Calculated properties

| Crystal | Symmetry | Case | Functional | Remark | Result | measured |
|---|---|---|---|---|---|---|
| Ti<sub>3</sub>Pd<sub>3</sub>Ga<sub>2</sub>B (titanium palladium gallium boride) | Amm2, orthorhombic | in the unit cell of Ti<sub>3</sub>Ni<sub>3</sub>Ga<sub>2</sub>B | GGA-PBEsol | - | electronic density of states near the Fermi level (within about 0.2 eV) 0.609 states/eV per atom | - |
| In3Al3N4P2 | P3m1 | at 9 GPa | GGA-PBE | - | cell volume per atom 15 Å³/atom | - |
| MnCo<sub>3</sub>Pt<sub>2</sub>Pd<sub>2</sub> intermetallic | Pmmm, orthorhombic | - | GGA-PBEsol | - | electronic density of states near the Fermi level (within about 0.2 eV) 1.494 states/eV per atom; degree of spin polarisation around E<sub>F</sub> -29.95 %; maximum atom-resolved spin moment 2.740 μB | - |
| ScSi<sub>2</sub>TaO<sub>8</sub> | I-4m2, tetragonal | -1% [001] uniaxial strain | GGA-PBE | - | m<sub>e</sub>* 1.87 m_0 | - |
| La2Mn2N3Cl3 | P-6m2 | on the lattice of In2Mn2N3Cl3 | HSE | - | computed band gap 0.0 eV | - |
| Na<sub>2</sub>Zn<sub>3</sub>Te<sub>4</sub> (sodium zinc telluride) | P-43m, cubic | ε<sub>biax</sub> = +0.5% in the (111) plane | LDA | - | m<sub>e</sub>* 0.09 m_0 | - |
| Fe<sub>3</sub>N<sub>4</sub> (iron nitride) | Fd-3m, cubic | - | r²SCAN | - | net magnetic moment μ 0.2 μB per atom | - |
| CsHgAs3O6 | R3 | +1% biaxial strain in the (0001) plane | r²SCAN | - | computed lowest direct band-gap energy E<sub>dir</sub> 2.122 eV | - |
| TiTa | Cmmm | - | EAM (force field) | - | bulk modulus B 138 GPa | - |
| MnFePt<sub>6</sub> intermetallic | P4/mmm, tetragonal | - | GGA-PBE | - | net magnetic moment μ 1.1 μB per atom | - |
| MgZn<sub>2</sub>O<sub>3</sub> (magnesium zinc oxide) | Cm, monoclinic | - | HSE06@PBE | - | computed lowest direct band-gap energy E<sub>dir</sub> 3.436 eV | MgZn2O3 (alloy, P63mc): band gap 3.99 eV (film, optical transmission) |
| HfZr<sub>2</sub>S<sub>6</sub> (hafnium zirconium sulfide) | - | two-dimensional crystal, uniaxial ΔL/L<sub>0</sub> = +3% along the in-plane direction orthogonal to a shortest lattice vector | GLLB-SC | - | computed band gap 2.3 eV | - |
| Ba<sub>2</sub>CaZr<sub>3</sub>O<sub>9</sub> (barium calcium zirconium oxide) | P-3m1, trigonal | - | SevenNet-0 (machine-learned potential) | - | cell volume per atom 15 Å³/atom | - |
| BaCaRuO<sub>4</sub> (barium calcium ruthenium oxide) | I4mm, tetragonal | - | MACE-MPA-0 (machine-learned potential) | - | lowest q = 0 optical phonon frequency ν<sub>opt</sub> (minus sign if imaginary) -74.38 1/cm | - |
| K3S2O | P3 | - | GGA-PBE | doubtful | m<sub>h</sub>* (harmonic average over directions) 3.673 m_0 | - |
| GaBP<sub>2</sub> | P-6m2, hexagonal | - | r²SCAN | - | m<sub>e</sub>* 0.27 m_0 | - |
| MoMn intermetallic | Cmmm, orthorhombic | +0.5% [100] uniaxial strain | PW91 | - | net magnetic moment μ 0.7 μB per atom | - |
| Sc2AlN3 | P-3m1 | +1.6% uniaxial strain along [0001], other dimensions held | r²SCAN | - | strain energy E<sub>s</sub> 3.835 meV per atom; stress along the uniaxial loading direction (positive for tension) 7.942 GPa | - |
| Li3Cu3PAs | P3m1 | - | GGA-PBEsol | - | a-axis length 4.067 angstrom; c-axis lattice parameter 7.457 angstrom; D<sub>calc</sub> 4.934 g/cm3; average nearest-neighbor distance ⟨d<sub>NN</sub>⟩ 2.400 angstrom; shortest As nearest-neighbour distance 2.393 angstrom; longest As bond length in the first coordination shell 2.725 angstrom | - |
| RhPtTi<sub>2</sub> intermetallic | P4/mmm, tetragonal | - | MS2 | doubtful: it includes the strain energy of another functional's geometry | enthalpy of formation -0.8 eV atom⁻¹ | - |
| Li6Mn2CoO6 | C2/c | - | PBE+U | - | enthalpy of formation -1.9 eV atom⁻¹ | - |
| Al<sub>3</sub>B<sub>3</sub>N<sub>5</sub>P | P3m1, trigonal | - | HSE | doubtful: the cell's symmetry or starting geometry may have kept it from a lower structure | computed band gap 1.6 eV | - |
| CaZn<sub>5</sub>O<sub>6</sub> (calcium zinc oxide) | P-4m2, tetragonal | - | GGA-PBE | - | enthalpy of formation -1.6 eV atom⁻¹ | - |
| β-PbO2 | P42/mnm | -2% uniaxial strain along [001] | PW91 | - | strain energy E<sub>s</sub> 2.825 meV per atom; stress along the uniaxial loading direction (positive for tension) -2.993 GPa | - |